Fe3PtPd4 (space group No. 123); EAM (force field) (remark: without LO-TO splitting); highest Γ-point phonon frequency 240 1/cm
Mg5S2Se2Te (space group Imm2); LDA; cell volume per atom 26 A^3/atom
ordered CoHg0.5Cd0.5 (space group No. 225); revTPSS (remark: not the ground state; doubtful: it includes the strain energy of another functional's geometry); enthalpy of formation 0.5 eV/atom
InGaAlAs3 (space group No. 156); PET-OMAD-S (machine-learned potential); frequency of the lowest Γ-point optical mode (negative values denote imaginary frequencies) 30.18 1/cm
YInTaNbO8 (space group No. 3); MACE-MPA-0 (machine-learned potential); VRH shear modulus G 46.18 GPa; isotropic Young's modulus in the Voigt–Reuss–Hill (VRH) scheme 124.6 GPa; Hill-averaged Poisson ratio 0.349; polycrystalline longitudinal sound velocity 5.537 km s⁻¹; polycrystalline transverse sound velocity 2.665 km s⁻¹; θD^el 380.4 K
Fe4Co3Pt (space group No. 123); EAM (force field) (remark: without LO-TO splitting); highest Γ-point phonon frequency 322 1/cm
rutile hafnium oxide; MS2; calculated Eg^dir 4.008 eV [experiment: HfO2 (monoclinic, P21/c): smallest direct gap 5.61 eV (powder, 300 K, diffuse reflectance)]
ordered Ga0.75Al0.25P (space group No. 115), with the lattice vectors of Ga3AlAs4; PET-MAD-S 1.6 (machine-learned potential); second-order elastic constant C44 53.23 GPa; Hill-averaged Poisson ratio 0.156; polycrystalline longitudinal sound velocity 5.733 km s⁻¹; polycrystalline transverse sound velocity 3.659 km s⁻¹; θD^el 421.9 K
TiTaRu2 (space group No. 123), (001) plane strained biaxially by +1%, remaining dimensions unchanged; r2SCAN; mean magnitude of the group velocity on the Fermi surface 3.105 10⁵ m/s; strain energy 4.314 meV per atom; half-trace of the in-plane stress tensor (compression negative) 4.829 GPa
Sn4C3Ge (space group No. 115); PET-OMAD-S (machine-learned potential); second-order elastic constant C44 63.28 GPa
ZrHfGeN (space group No. 160); PET-MAD-S 1.6 (machine-learned potential); bulk modulus B 167 GPa
CdZnSn2O6 (space group No. 146), +0.5% (0001) biaxial strain; PBEsol; cell volume per atom 12 A^3/atom